[r2SCAN+U+rVV10] Bi2CuFeO6 (R3): mean atomic volume = 11.9 Å^3/atom
[r2SCAN+rVV10] YInSe2 (R-3m): mean atomic volume = 28.0 Å^3/atom
[r²SCAN] Na3PdIn3O8 (C2/m): mean atomic volume = 12.8 Å^3/atom
[r²SCAN] Sr2CaTi3O9 (P4/mmm): mean atomic volume = 11.8 Å^3/atom
[r²SCAN] Cs3OI (P6_3/mmc): mean atomic volume = 41.3 Å^3/atom
[r²SCAN] Li2CuAl (F-43m): mean atomic volume = 13.6 Å^3/atom
[r2SCAN+rVV10] chlorine(V) fluoride (Cmc2_1): mean atomic volume = 13.3 Å^3/atom
[HSE06+D3] Na2PdS2 (Cmc2_1): mean atomic volume = 18.6 Å^3/atom
[r²SCAN] MnVTe3 (P21/m): mean atomic volume = 25.9 Å^3/atom
[r²SCAN] zinc-blende InSb (F-43m): mean atomic volume = 35.2 Å^3/atom; vs lab value: volume 33.85 Å³/atom (diffraction)
[r²SCAN] SrMg3Si4O12 (C2): mean atomic volume = 11.1 Å^3/atom
[r²SCAN] KBa2IO6 (Fm-3m): mean atomic volume = 16.1 Å^3/atom